First-principles data

Ti5In2Sb [I4/mmm, No. 139] was studied in r2SCAN, where its cell volume per atom equals 18.3 Å3/atom. ScMgNi2Ge2 [P21/m, No. 11] (ISPIN = 1) was studied in r2SCAN, where its cell volume per atom equals 15.1 Å3/atom. Within HSE06+D3, CsPbI3 [Pnma, No. 62] is found to have a cell volume per atom of 42.7 Å3/atom. Experiment gives it a volume of 47.46 Å³/atom (295 K, diffraction). Within r2SCAN+rVV10, Pd3Te4 [C2/m, No. 12] is found to have a cell volume per atom of 23.2 Å3/atom. Within r2SCAN+rVV10, CdTl2GePo4 [I-42m] is found to have a cell volume per atom of 33.3 Å3/atom. Within HSE06, Sb5O7I [Pnn2, No. 34] is found to have a cell volume per atom of 20.8 Å3/atom. As measured, Sb5O7I (P21/c) has a volume of 19.20 Å³/atom (diffraction). Within r2SCAN+rVV10, LaZnSbO [P4/nmm] is found to have a cell volume per atom of 21.1 Å3/atom. Zr8Al [I4/mmm, No. 139] was studied in r2SCAN, where its cell volume per atom equals 22.4 Å3/atom. Within r2SCAN, Mn3Al4 [Immm, No. 71] is found to have a cell volume per atom of 14.4 Å3/atom. Cr5Se8 [C2/m, No. 12] was studied in r2SCAN, where its cell volume per atom equals 20.5 Å3/atom. Within r2SCAN, MoAl12 [Im-3] is found to have a cell volume per atom of 16.5 Å3/atom. Sc3AsTe3 [P21/m, No. 11] was studied in HSE06, where its cell volume per atom equals 27.3 Å3/atom.